Calculated properties

| crystal | space group | case | functional | remark | calculated electronic band gap [eV] | experiment |
|---|---|---|---|---|---|---|
| monoclinic Gd2O3 | C2/m | - | hybrid DFT (HSE06) | - | 5.06 | optical gap 5.1 eV (roughly, at an unstated temperature, by electron energy-loss spectroscopy, on a thinned polycrystal) |
| cubic CuAu3In8 | Pm-3m | - | DFT (LDA) | - | 0.00 | - |
| orthorhombic La2Y2O4TeSe | Amm2 | -2% biaxial strain in the (001) plane | LC-ωPBE | - | 7.40 | - |
| monoclinic Sr2CaPbTe4 | P2/m | +1% uniaxial strain along [001] | DFT (r2SCAN) | - | 2.48 | - |
| trigonal Ge2Si | P-3m1 | +1.5% biaxial strain in the (0001) plane | r2SCANh | - | 0.94 | - |
| GaNbO4 | I-4 | - | DFT-PBEsol | - | 5.12 | - |
| HfZrVN3 | P63mc | - | optB88-vdW | - | 0.00 | - |
| trigonal Sc3In2AlN6 | P-3m1 | - | r2SCAN+rVV10 | - | 1.91 | - |
| rhombohedral Al4P3Bi | R3m | - | rev-vdW-DF2 | - | 0.00 | - |
| K2HfCl2I4 | C2/m | -2.4% uniaxial strain along [001] | RS-DDH | - | 3.97 | - |
| orthorhombic Mo5Sn | Cmmm | - | hybrid DFT (HSE06) | - | 0.00 | - |
| rhombohedral Zr2CrN | R-3m | - | PBEsol+DMFT | - | 0.00 | - |
| trigonal BaTiTa2O8 | P-3m1 | - | hybrid DFT (HSE06) | - | 4.65 | - |
| monoclinic CaClI | C2/m | -1.5% uniaxial strain along [001] | HISS | - | 5.83 | - |
| tetragonal NaLiSO4 | I-4 | - | DFT (r2SCAN) | - | 6.31 | - |
| NiPbO3 | R-3 | - | hybrid DFT (HSE06) | doubtful: it relaxed to a cell whose proportions differ from the given one's by over 8% | 2.11 | - |
| monoclinic CGe2Pb3Si2 | Cm | - | hybrid DFT (HSE06) | - | 0.00 | - |
| hexagonal WS2 | P63/mmc | on the lattice of WSe2 | hybrid DFT (HSE06) | - | 0.96 | unstrained WS2 (layer-type, P63/mmc): band gap 1.35 eV |
| orthorhombic CsKPdCl4 | Pmmm | -3% biaxial strain in the (001) plane | hybrid DFT (HSE06) | - | 3.19 | - |
| tetragonal HfZr2SiO8 | I-42m | at 20 GPa | DFT (r2SCAN) | - | 4.75 | - |
| cubic AlN | F-43m | at 4 GPa | hybrid DFT (HSE06) | - | 4.65 | AlN (zincblende, F-43m) at ambient pressure: band gap 5.34 eV |
| KLiMgO2 | C2/m | - | SCAN+rVV10 | - | 4.09 | - |
| InAu2Bi | P1 | - | HISS+SOC | - | 0.00 | - |
| Rb2PdF5 | P4/mmm | -1.2% biaxial strain in the (100) plane | BLYP | - | 0.00 | - |